According to PBE, GeZr2O6 in P-3m1, No. 164 has a ΔH_f of -2.6 eV per atom.

According to PBE, TiSiC2 in P63mc, No. 186 has a lowest optical phonon frequency at Γ (imaginary shown as negative) of 81.67 cm-1.

At the LDA level, tantalum diselenide in P63/mmc, No. 194 shows a D(E) averaged from about 0.2 eV below to about 0.2 eV above E_F of 0.823 states/eV per atom.

According to LDA, V2MoHfS8 in P2/m, No. 10 has a calculated band gap E_g of 0.0 eV.

At the PET-MAD-S 1.6+D3(BJ) (machine-learned potential) level, Rb5PCl2 in P4/mmm, No. 123 shows an average volume per atom of 45 A^3/atom.

At the LDA level, a sheet of ZrS2 (-1.5% uniaxial strain along a shortest lattice vector) shows an electron affinity χ of 5.6 eV.

At the HSE06@PBE level, Ba2GaTaO6 in P4/mmm (+1.2% biaxial strain in the (100) plane) shows a calculated minimum direct band gap of 3.591 eV.

At the HSE06 level, a 2D form of MoSeTe (remark: doubtful: the step to a band edge, which was taken from another method's bands, may not hold here) shows an electron affinity χ of 3.9 eV.

At the PBEsol level, Al2BiTiO6 in R3, No. 146 shows a largest atomic spin magnetic moment of 0.804 μ_B.

According to SevenNet-l3i5 (machine-learned potential), YGe2NbO8 in I-4, No. 82 (-1% uniaxial deformation along [100]) has an average volume per atom of 11 A^3/atom.

At the r²SCAN level, titanium disilicide in Fm-3m, No. 225 (remark: without LO-TO splitting) shows a top zone-centre optical mode of 314 cm-1.

According to PBEsol, PZO in Pnma, No. 62 has a ΔE (vs. Amm2 phase) of -3.52 meV per atom.

According to PBE, calcite LuBO3 in R-3c has an average volume per atom of 12 A^3/atom. Experimentally, it has a volume of 11.31 Å³/atom (diffraction).

At the PBE level, AlCu3Ni2 in Pm, No. 6 ((001) in-plane biaxial strain of -1.2%) shows a maximum first-shell bond length around nickel of 2.633 angstrom and a strain perpendicular to the (001) plane of 0.843 %.

According to PET-OMAD-S+D3(BJ) (machine-learned potential), ordered Sc0.6In0.2Al0.2N in Cm, No. 8 has a ΔH_f of -1.5 eV per atom.

At the HSE06@PBE level, SnHfS2Se2 in P3m1, No. 156 (+3% (0001) biaxial strain, out-of-plane dimension fixed) shows a calculated minimum direct band gap of 2.127 eV.

At the PBEsol level, ordered Ba0.5Sr0.5VO3 in P-6m2, No. 187 (alternating spin-up and spin-down (0001) planes) (remark: doubtful: the cell may not be fully relaxed) shows a D(E) averaged from about 0.2 eV below to about 0.2 eV above E_F of 0.450 states/eV per atom and a ΔE with respect to the FM-initialized state of -2.48 meV per V atom.

According to SevenNet-l3i5 (machine-learned potential), GaSc2YN4 in I4/mmm, No. 139 (in the YSc2InN4 lattice) has a bulk modulus K of 145 GPa.

At the PBE level, Pd3PtSiGe3 in Pm, No. 6 ((001) in-plane biaxial strain of +2%) shows an average volume per atom of 17 A^3/atom.

At the WC level, HFeO2 in Pmn21 shows a D(E) averaged from about 0.2 eV below to about 0.2 eV above E_F of 0.461 states/eV per atom, a spin polarization near E_F of -99.50 % and a largest atomic spin magnetic moment of 0.934 μ_B. In experiments on HFeO2 (goethite, Pnma), the ordered moment is 3.8 μB (for Fe).

At the HSE06 level, RuTiCa2O6 in P4/mmm, No. 123 (in the Sr2TiRuO6 lattice) shows a magnetic moment of 0.2 μ_B/atom.

At the PBE level, gallium(III) arsenide in P63mc, No. 186 (in the GaP lattice) shows a lowest optical phonon frequency at Γ (imaginary shown as negative) of 45.89 cm-1.

According to LDA, copper has an elastic tensor component C44 of 111.3 GPa, a Poisson's ratio (Hill) of 0.342, a v_L (polycrystal) of 5.508 km/s, a v_t (polycrystal) of 2.699 km/s and a Debye characteristic temperature from elastic data of 408.1 K. Experimentally, it has a C44 of 75.3 GPa (fcc), a Poisson's ratio of 0.35 (fcc, 293 K), a longitudinal speed of sound of 5.01 km/s (approximate), a transverse speed of sound of 2.27 km/s (298 K) and a Debye temperature of 342 K (value at absolute zero).

At the PBE level, ordered Mo0.5W0.5N in Imm2, No. 44 shows a ΔH_f of -0.2 eV per atom.

At the r²SCAN level, GaAl in C2/m (+3% biaxial strain in the (001) plane) (remark: doubtful: the k-mesh, or the interpolation on it, may be too coarse) shows a D(E) averaged from about 0.2 eV below to about 0.2 eV above E_F of 0.350 states/eV per atom.

At the r²SCAN level, TaNbP2 in Imm2 (-3% biaxial strain in the (010) plane) (remark: without LO-TO splitting) shows a top zone-centre optical mode of 419 cm-1.

At the HSE06 level, ordered AlAs0.75Sb0.25 in Cm, No. 8 shows a calculated minimum direct band gap of 1.888 eV.

According to MACE-MPA-0 (machine-learned potential), BiNbLi2Se6 in R-3, No. 148 has an average volume per atom of 25 A^3/atom.

At the optB88-vdW level, wurtzite CdSe in P63mc (+1.5% uniaxial strain along [0001]) (remark: without LO-TO splitting) shows a top zone-centre optical mode of 179 cm-1.

At the GW (G0W0@PBEsol) level, ordered Sc0.75In0.25N in Cmmm, No. 65 shows a calculated band gap E_g of 1.7 eV.

At the PBEsol level, BaPbZr2O6 in I4mm (+1% uniaxial strain along [100], other dimensions held) shows a strain energy per atom of 0.975 meV per atom and a σ (uniaxial, tension positive) of 2.522 GPa.

At the PBEsol level, ordered Sc0.75Ga0.25N in R-3m, No. 166 shows an elastic tensor component C33 of 433.3 GPa and an elastic tensor component C44 of 108.4 GPa.